According to r²SCAN, AlB₅O (C2/m) has an average volume per atom of 8.6 Å^3/atom. According to PBEsol, CsPbBr₂Cl (P4/mmm) has an average volume per atom of 38.7 Å^3/atom. In experiments on Rh2Sn (Pnma), the volume is 15.94 Å³/atom (diffraction). According to SevenNet-l3i5 (machine-learned potential), Rh₂Sn (Pnma) has an average volume per atom of 16.3 Å^3/atom. According to MACE-MPA-0+D3(BJ) (machine-learned potential), ordered BiSbS₁.₅Te₁.₂₅Se₀.₂₅ (Pm) has an average volume per atom of 28.2 Å^3/atom. Measurements on SiC (R3m) find a volume of 10.33 Å³/atom (diffraction). At the PBE level, 4H-SiC (P63mc) shows an average volume per atom of 10.5 Å^3/atom. According to SevenNet-0 (machine-learned potential), Na₃PN₂O₆ (Imm2) has an average volume per atom of 15.4 Å^3/atom. When LuVO4 (I41/amd) is measured, the volume is 12.80 Å³/atom (298 K, diffraction). At the PBE level, scheelite-type lutetium orthovanadate (I4₁/a) shows an average volume per atom of 11.5 Å^3/atom. At the PBE level, TiVSi₄ (F222) shows an average volume per atom of 13.4 Å^3/atom. Experiment gives SiO2 (P3221) a volume of 12.58 Å³/atom (diffraction). At the SevenNet-l3i5+D3(BJ) (machine-learned potential) level, α-quartz SiO2 (P3221) shows an average volume per atom of 12.6 Å^3/atom. According to PBE, Rb3Ag2AuC6N6 (P-1) has an average volume per atom of 27.5 Å^3/atom. At the PET-OMAD-S (machine-learned potential) level, ordered In₀.₅Ga₀.₅P (Cm) shows an average volume per atom of 22.6 Å^3/atom. Experiment gives TaSiAs (P4/nmm) a volume of 16.03 Å³/atom (diffraction). At the r²SCAN level, TaSiAs (P4/nmm) shows an average volume per atom of 16.1 Å^3/atom. In the lab, SrPb (Cmcm) shows a volume of 35.66 Å³/atom (diffraction). At the PBEsol level, SrPb (P2₁/m) shows an average volume per atom of 35.6 Å^3/atom. At the MACE-MPA-0 (machine-learned potential) level, ordered Ga₀.₅In₀.₅As₀.₅Sb₀.₅ (P3m1) shows an average volume per atom of 29.8 Å^3/atom. In the lab, WSi2 (I4/mmm) shows a volume of 13.48 Å³/atom (diffraction). At the PET-MAD-S 1.6 (machine-learned potential) level, tetragonal tungsten disilicide (I4/mmm) shows an average volume per atom of 13.3 Å^3/atom. At the SevenNet-l3i5 (machine-learned potential) level, ordered Na₀.₇₅Li₀.₂₅NbO₃ (R3) shows an average volume per atom of 12.3 Å^3/atom.